rSCAN gives Ba2ScTaO6 in #25 (+3% uniaxial strain along [100], other dimensions held) a computed band gap of 1.7 eV. In the lab, unstrained Ba2ScTaO6 (Fm-3m) shows a band gap of 4.66 eV (powder, diffuse reflectance).
GFN1-xTB (tight binding) predicts that PtNi3Si4 in #36 (-0.8% uniaxial strain along [010]) (remark: doubtful: it relaxed to a cell whose proportions differ from the given one's by over 8%) has an energy relative to the unstrained cell of 0.053 meV/atom and a uniaxial stress, positive in tension of -0.490 GPa.
LDA gives NiBr2 in #164 a largest spin moment on one atom of 1.337 μB. Experimentally, NiBr2 (CdCl2 type, R-3m) has an ordered moment of 2 μB (for Ni).
PET-MAD-S 1.6+D3(BJ) (machine-learned potential) gives Ba2SrSn3O9 in #123 (-3% biaxial strain in the (001) plane) a volume of 13 Å³/atom.
PBE predicts that CdVO2S in #123 has a net magnetic moment of 0.2 μB/atom.
PBE predicts that LiZnBiS4 in #82 (at 0.5 GPa) has a volume of 25 Å³/atom.
PET-OMat-S (machine-learned potential) gives HgGe4S5 in #139 a lowest optical phonon at the zone centre (negative if imaginary) of -116.5 cm⁻¹.
r²SCAN predicts that CuAu-ordered InGaSb2 in #115 has a volume of 32 Å³/atom.